compound	space group	system	lab value	method	result
monoclinic PtNi3Pd2Si2	Pm	-	-	SevenNet-l3i5 (machine-learned potential)	compression modulus 180 GPa
monoclinic TaNb4C5	C2/m	uniaxially strained by +1.5% along [010]	-	PBEsol	longest center-to-vertex distance in the C coordination polyhedron 2.241 angstrom; average transverse strain -0.369 %
rhombohedral Hf2CN	R-3m	under biaxial strain of -1% in the (0001) plane	-	PBE	near-Fermi-level density of states (DOS, window half-width ≈ 0.2 eV) 0.216 states/eV per atom; average vF 9.238 10⁵ m/s
wurtzite MgTe	-	under biaxial strain of +1% in the (0001) plane	-	PBEsol	strain energy per atom 1.325 meV/atom; average in-plane stress (σxx + σyy)/2 (tensile > 0) 0.589 GPa
spinel CdGa2O4	Fd-3m	-	-	RPBE	average volume per atom 12.2 A^3/atom
hexagonal VReS4	P-6m2	under biaxial strain of +1.5% in the (0001) plane	-	PBE+D3(BJ)	near-Fermi-level density of states (DOS, window half-width ≈ 0.2 eV) 0.916 states/eV per atom; strain energy per atom 2.818 meV/atom; average in-plane stress (σxx + σyy)/2 (tensile > 0) 1.841 GPa
trigonal LaBiLu2O6	P-3m1	-	-	PBEsol0	theoretical VBM–CBM gap 2.85 eV
cubic Ta6SnGe	Pm-3	-	-	PBEsol	average volume per atom 17.5 A^3/atom
Ba2BiTaO6	P4/mmm	-	-	revPBE	near-Fermi-level density of states (DOS, window half-width ≈ 0.2 eV) 0.097 states/eV per atom
rhombohedral InGaS2	R3m	-	-	MACE-MPA-0+D3(BJ) (machine-learned potential)	min. optical phonon freq. at Γ (imag. as negative) 61.87 cm-1
orthorhombic Au4In3Sn	Pmm2	-	-	PBE	theoretical VBM–CBM gap 0.00 eV
rhombohedral KLiBi2O6	R32	pressurized to 12 GPa	-	PBEsol	lattice constant a 5.577 angstrom; unit cell dimension c 13.74 angstrom; density 7.536 g/cm3; average nearest-neighbour interatomic distance 2.068 angstrom; shortest center-to-vertex distance in the K coordination polyhedron 2.376 angstrom; longest center-to-vertex distance in the K coordination polyhedron 2.376 angstrom
cubic ThSi2	Fm-3m	-	ThSi2 (P6/mmm): volume = 20.38 Å³/atom (diffraction)	r2SCAN	average volume per atom 26.4 A^3/atom
defect chalcopyrite HgGa2Se4	I-4	-3% biaxial strain in the (110) plane	unstrained HgGa2Se4 (defect chalcopyrite, I-4): a = 5.715, c = 10.78 Å (298 K), density = 6.18 g/cm³	r2SCAN	unit cell dimension c 10.52 angstrom; density 6.179 g/cm3; average nearest-neighbour interatomic distance 2.439 angstrom; shortest center-to-vertex distance in the Ga coordination polyhedron 2.397 angstrom; longest center-to-vertex distance in the Ga coordination polyhedron 2.419 angstrom; εzz (z normal to the (110) plane) 2.284 %
Ba2SrTi3O9	Cmmm	-	-	rigid-ion Morse (force field)	G_Hill 89.33 GPa; Hill-averaged Young's modulus 226.9 GPa; Hill-averaged Poisson ratio 0.270; polycrystalline longitudinal sound velocity 7.040 km/s; speed of sound (shear waves, polycrystal) 3.951 km/s; ΘD (elastic) 563.0 K
RuRh3	P63/mmc	-	-	PBEsol	near-Fermi-level density of states (DOS, window half-width ≈ 0.2 eV) 1.462 states/eV per atom